Formula	Space group	System	Functional	Remark	Result	expt.
YSc2N3	P-3m1	-	MACE-MPA-0 (machine-learned potential)	-	elastic constant C44 145.4 GPa	-
Ti4VCN4	Immm	-1% biaxial strain in the (001) plane	DFT-LDA	-	density of states within about 0.2 eV of the Fermi level 0.450 states/eV per atom	-
BiTe	Fm-3m	+1.5% biaxial strain in the (110) plane, other dimensions held	DFT (PBE)	without LO-TO splitting	top optical phonon 82 cm⁻¹	BiTe (P-3m1): highest zone-centre phonon 128 cm⁻¹ (film, Raman at room temperature)
orthorhombic lanthanum scandium oxide	-	-	HSE06 hybrid DFT	-	calculated smallest direct gap 5.830 eV	band gap 6.0 eV (onset of optical conductivity)
GaBPSb	R3m	-	PBE+D3(BJ)	-	volume 19.0 Å³ per atom	-
berndtite (stannic sulfide)	P-3m1, no. 164	-	optB88-vdW	doubtful: it includes the strain energy of another functional's geometry	energy relative to the P63mc structure -0.89 meV/atom	-
TiNbCN	R3m, no. 160	-	LAK	-	density of states within about 0.2 eV of the Fermi level 0.339 states/eV per atom	-
defect chalcopyrite cadmium selenogallate	I-4, no. 82	-	GLLB-SC	-	hole mass (harmonic mean over directions) 0.392 m_e	-
GeHf2O6	C222, no. 21	(100) biaxial strain, ε = +1%	HSE06@PBE	-	calculated band gap 5.99 eV	-
IrV3O6	R3m, no. 160	-	PET-OMAD-S (machine-learned potential)	-	volume 19.8 Å³ per atom	-
CoNbS4	-	two-dimensional crystal, uniaxial Δa/a0 = +1.5% at fixed transverse dimensions, with a the shortest lattice vector	PW91	doubtful: the gap is so narrow that the bands may be crossed or inverted	calculated smallest direct gap 0.088 eV	-
dolomite-type CaB2SnO6	-	-	DFT (PBE)	-	energy of formation -2.39 eV per atom	-
nickel (Ni)	-	-	DFT-LDA	-	net moment 0.57 μB per atom	saturation moment per atom 0.6 μB (bulk value)
TiHfSi	P6_3/mmc, no. 194	-	DFT (PBE)	-	energy of formation -0.55 eV per atom	-
HgMg2S2Se	Imm2	-	DFT (PBEsol)	-	volume 24.5 Å³ per atom	-
BiSbTe2	P3m1, no. 156	(0001) biaxial strain, ε = -1.2%	PBE+D3	-	calculated band gap 0.00 eV	-
Sn2GeSi5	R3m, no. 160	+2% biaxial strain in (100), no Poisson relaxation	DFT (PBEsol)	-	mean distance to the nearest neighbour 2.450 Å; shortest distance from Sn to its first shell of neighbours 2.554 Å; longest distance from Sn to its first shell of neighbours 2.695 Å	-
Zr6C5N	P-3m1	-	SevenNet-0 (machine-learned potential)	-	shear modulus (Hill average) 138.7 GPa; Young's modulus (Hill average) 347.8 GPa; elastic constant C11 412.9 GPa; elastic constant C12 137.4 GPa; elastic constant C13 156.2 GPa; elastic constant C33 395.1 GPa	-
TiGeO4	P-4m2	-	DFT (PBE)	doubtful	lattice constant c 5.595 Å	-
Zr3HfO8	P-43m, no. 215	-	DFT (PBEsol)	-	density 7.337 g/cm³; mean distance to the nearest neighbour 2.084 Å; lattice constant a 5.083 Å; mean distance from the Hf site to its 4 nearest neighbours 2.012 Å	-
titanium(IV) oxide-II	Pbcn, no. 60	-	PBE0	-	calculated band gap 4.85 eV	TiO2 (Pbcn): band gap 3.18 eV (powder, nanostructure, valence-loss EELS and UV-VIS diffuse reflectance)
RuAl2	I4/mmm, no. 139	(001) biaxial strain, ε = -1%	optB88-vdW	without LO-TO splitting	top optical phonon 444 cm⁻¹	-
SnSi7C8	Cm	+0.5% biaxial strain in the (001) plane	DFT (PBEsol)	-	longest distance from Sn to its first shell of neighbours 2.135 Å; strain normal to the (001) plane -0.159 %	-
Mg2PI	R3m, no. 160	-	r²SCAN+D3(BJ)	-	energy of formation -0.81 eV per atom	-
wurtzite BeO	P63mc	+1% biaxial strain in the (0001) plane	DFT (PBE)	-	volume 7.1 Å³ per atom	unstrained BeO (P63mc): volume 6.90 Å³/atom (diffraction)
LiVF3	R-3, no. 148	-	DFT (PBEsol)	-	lattice constant a 4.829 Å; lattice constant c 15.07 Å; density 3.761 g/cm³; mean distance to the nearest neighbour 1.933 Å; shortest distance from Li to its first shell of neighbours 1.902 Å; longest distance from Li to its first shell of neighbours 2.122 Å	-
Ta2WCN2	Pm	+1.2% uniaxial strain along [001]	r²SCAN+rVV10	-	density of states within about 0.2 eV of the Fermi level 0.132 states/eV per atom	-
SnGe	R-3m, no. 166	(0001) biaxial strain, ε = +2%	DFT-LDA	-	density of states within about 0.2 eV of the Fermi level 0.148 states/eV per atom; energy relative to the unstrained cell 7.385 meV/atom; mean in-plane stress, positive in tension 2.030 GPa	-
In3PAsSb	Imm2, no. 44	-	B3LYP	doubtful: the run may have ended in a false, metastable or unconverged electronic or spin state	calculated smallest direct gap 0.300 eV	-
Cs2BiSbO4	P1, no. 1	-	MACE-MPA-0+D3(BJ) (machine-learned potential)	-	shear modulus (Hill average) 12.09 GPa; Young's modulus (Hill average) 31.05 GPa; highest zone-centre vibration of the computed cell 578.8 cm⁻¹; energy relative to the C2 order with 100% unlike pairs 0.949 meV/atom; Poisson's ratio (Hill average) 0.284; longitudinal speed of sound in a polycrystal 2.636 km/s	-
VNbO4	Pmma, no. 51	+3% uniaxial deformation along [010]	DFT-LDA	-	density of states within about 0.4 eV of the Fermi level 0.454 states/eV per atom; spin polarisation near the Fermi level 41.17 %; largest spin moment on one atom 1.388 μB	-
Nb2W2S3Se5	P3m1, no. 156	-	PBE+D3(BJ)	-	calculated band gap 0.00 eV	-